Compound  Space group  Case  Theory  Remark  Result  lab value
Pt3Au2Cu  C2/m  -  PBEsol  -  average volume per atom 15.0 Å^3/atom  -
CoNiCu2 (110)  Pmmm  8.1 Å thick film  r2SCAN  -  magnetic moment 0.60 Bohr magnetons per atom  -
Fe2PCl  P4mm  -  rev-vdW-DF2  -  average volume per atom 16.7 Å^3/atom  -
Hf3TaSe7Te  P3m1  Sb substituting for Ta, 1 in 4  PET-OMat-S (machine-learned potential)  doubtful: it includes the strain energy of another functional's geometry  ΔE_sub 1.24 eV  -
Li2MgTl  Fm-3m  -  PET-MAD-S 1.6 (machine-learned potential)  -  average volume per atom 18.7 Å^3/atom  volume 19.68 Å³/atom (diffraction)
pyrite iridium dioxide  -  substitutional aluminum on the iridium site (Al_Ir), doped with 12.5% aluminum  revTPSS  -  electronic DOS in a window of about ±0.4 eV centered on the Fermi energy 0.563 states/eV per atom  -
Li2ClBr (11-20)  P3m1  4.0 Å thick film  PBEsol  doubtful  average distance from each atom to its closest neighbor 2.304 Å; shortest interatomic contact 2.258 Å  -
In2AlPAs2  Cm  -  r2SCAN  doubtful: it includes the strain energy of another functional's geometry  E_f -0.47 eV/atom  -
Na3LiH4  Pm-3m  -  PBEsol  doubtful: the cell and its end members may not have kept one structure  enthalpy of mixing ΔH_mix from the Fm-3m end members LiH and NaH 40.13 meV per atom  -
SnGe4STe4 (11-20)  R3m  4.2 Å thick film  r2SCAN  doubtful: it includes the strain energy of another functional's geometry  surface energy γ 0.17 J m⁻²  -
Al5InGa2P2As6  Pm  -  PET-OMat-S (machine-learned potential)  -  GH 39.04 GPa; VRH Young's modulus 97.72 GPa; maximum zone-centre vibrational frequency of the computational cell 415.7 1/cm; enthalpy of mixing ΔH_mix from the Pm end members In3GaPAs3 and Al3GaPAs3 3.646 meV per atom; νH 0.251; HV (empirical estimate) 5.895 GPa  -
Zn3S2Te  R3  -  SevenNet-0 (machine-learned potential)  -  GH 18.74 GPa; VRH Young's modulus 50.60 GPa; elastic constant C11 82.80 GPa; elastic constant C12 47.14 GPa; elastic constant C13 38.76 GPa; elastic constant C33 92.45 GPa  -